tantalum tetrachloride (No. 12) / r2SCAN+D3 / ΔE_f: -1.61 eV atom⁻¹; vs measured: formation enthalpy = -705 kJ/mol (monoclinic, 298 K)
orthorhombic calcium metatantalate / hybrid DFT (HSE06) (remark: of the electrons alone, at long wavelengths) / refractive index (RI): 2.06 / birefringence Δn: 0.153
Zr2Co (I4/mcm) / DFT (r2SCAN) / a-axis length: 6.307 Å / unit-cell parameter c: 5.568 Å; vs measured: a = 6.366, c = 5.477 Å (tetragonal, X-ray diffraction)
zinc-blende cadmium sulphide (No. 216) / r2SCAN0 / isotropic shear modulus: 18.2 GPa / aggregate Young's modulus: 49.9 GPa / isotropic Poisson's ratio: 0.370 / elastic modulus C11: 77.2 GPa / elastic modulus C12: 57.3 GPa / elastic modulus C13: 57.3 GPa; vs measured: CdS (P63mc): Poisson's ratio = 0.364 (isotropic average of measured elastic constants); CdS (hexagonal, P63mc): shear modulus = 15 GPa (polycrystal, 293 K), Young's modulus = 42 GPa (293 K, polycrystal average from single-crystal data)
Sr-åkermanite (Sr2MgSi2O7) (P-421m), on the r2SCAN structure / DD-RSH-CAM with spin-orbit coupling / calculated VBM–CBM gap: 8.72 eV; vs measured: optical gap = 7.0 eV (roughly, between 10 K and room temperature, from the excitation spectra of Eu²⁺)
Mg₃SrSiN₄ (No. 88) / vdW-DF2 / ΔE_f: -1.11 eV atom⁻¹
hcp cobalt (No. 194) / OFR2 / isotropic shear modulus: 112 GPa / aggregate Young's modulus: 291 GPa / isotropic Poisson's ratio: 0.302 / elastic modulus C11: 399 GPa / elastic modulus C12: 205 GPa / elastic modulus C13: 134 GPa; vs measured: shear modulus = 76.532 GPa, Young's modulus = 206.84 GPa (in tension), Poisson's ratio = 0.31 (hexagonal), C11 = 307 GPa (hcp), C12 = 165 GPa (hcp), C13 = 103 GPa (hexagonal, single crystal, 298 K, adiabatic)
rhombohedral bismuth iodide / BLYP (remark: it relaxed far from the starting structure) / V/N: 89.2 Å³/atom; vs measured: volume = 42.23 Å³/atom (diffraction)